First-principles data

(01-18)-oriented NaHf2TaN4 surface (R-3m, rhombohedral) / r²SCAN / work function φ: 2.58 eV
(10-17)-oriented Ni5Ge3 surface (R-3m, rhombohedral), spin polarization neglected / r²SCAN / work function φ: 4.62 eV
(2 1 0)-oriented MgRhP surface (Pnma, orthorhombic) / r²SCAN / work function φ: 4.27 eV
(1 0 0)-oriented bcc elemental tantalum surface / r²SCAN+rVV10 / work function φ: 3.91 eV; vs measured: work function = 4.1 eV (single crystal, (100) face, value recommended in a review of measurements)
PrPt (Pnma), (102) surface / r²SCAN / work function φ: 2.98 eV
Pd5Pb3 (C2/c), (010) surface / r²SCAN / work function φ: 4.22 eV
(0 5 1)-oriented Ti2Si surface (Immm, orthorhombic) / r²SCAN / work function φ: 4.17 eV
(0001)-oriented Ta3CuC2S2 surface (R-3m, rhombohedral) / r²SCAN / work function φ: 3.49 eV
(1 1 -1)-oriented Pt3Ga2Si4 surface (C2/m, monoclinic) / r²SCAN / work function φ: 4.87 eV
(1 0 1)-oriented Ti2GeSeS4 surface (P2_1/m, monoclinic) / r²SCAN / work function φ: 5.12 eV
(0001)-oriented Zr3Ge2C2 surface (R-3m, rhombohedral) / r²SCAN / work function φ: 5.07 eV
(1 0 0)-oriented Pd2CuGa surface (I4/mmm, tetragonal) / r²SCAN / work function φ: 4.54 eV